DFT results

compound & space group & system & method & remark & result & experimental value \\
\hline
PtAlO4 & Cmmm & - & HSE & doubtful: it includes the strain energy of another functional's geometry & enthalpy of formation -1.4 eV atom⁻¹ & - \\
SrLaIr & P3m1 & - & HSE & - & V/N 36 Å³/atom & - \\
Ta$_2$Li & P2$_1$/m & - & MACE-MPA-0 (machine-learned potential) & - & enthalpy of formation 0.3 eV atom⁻¹ & - \\
GaAl2N3 & P3m1 & at 1.5 GPa & r2SCAN0 & - & computed direct gap E$_g$,dir 5.468 eV & GaAl2N3 (alloy, P63mc): band gap 4.87 eV (film, optical transmittance and reflectance) \\
HfV$_3$P$_2$ & I4mm & -1.5% isotropic strain within the (110) plane & r²SCAN & - & strain perpendicular to the (110) plane 0.726 % & - \\
Mg$_2$PbSiSb$_4$ & I$\bar{4}$ & +1.6% isotropic strain within the (001) plane & LAK & - & computed E$_{gap}$ 0.4 eV & - \\
Ta$_2$MoB$_4$ & Immm & - & r²SCAN & - & enthalpy of formation -0.6 eV atom⁻¹ & - \\
NaCd$_2$AlSe$_4$ & I$\bar{4}$ & at p = 2 GPa & GGA-PBEsol & - & V/N 26 Å³/atom & - \\